With GGA-PBEsol, we obtain for 4H-germanium carbide (+2% biaxial strain in the (0001) plane, other dimensions held) (remark: without LO-TO splitting) a highest phonon wavenumber at q = 0 (without LO–TO splitting) of 749 1/cm. With MACE-MPA-0 (machine-learned potential), we obtain for BaMgHfZrO6 (I-4) (remark: without LO-TO splitting) a highest phonon wavenumber at q = 0 (without LO–TO splitting) of 768 1/cm. With GGA-PBEsol, we obtain for TaP (I41md) (-2.4% uniaxial strain along [100]) (remark: without LO-TO splitting) a highest phonon wavenumber at q = 0 (without LO–TO splitting) of 412 1/cm. As measured, unstrained TaP (I41md) has a highest zone-centre phonon of 411 cm⁻¹ (single crystal, Raman at room temperature). Calculations on Ga3In2P5 (R3m) (at 4 GPa) with GGA-PBEsol (remark: without LO-TO splitting) yield a highest phonon wavenumber at q = 0 (without LO–TO splitting) of 395 1/cm.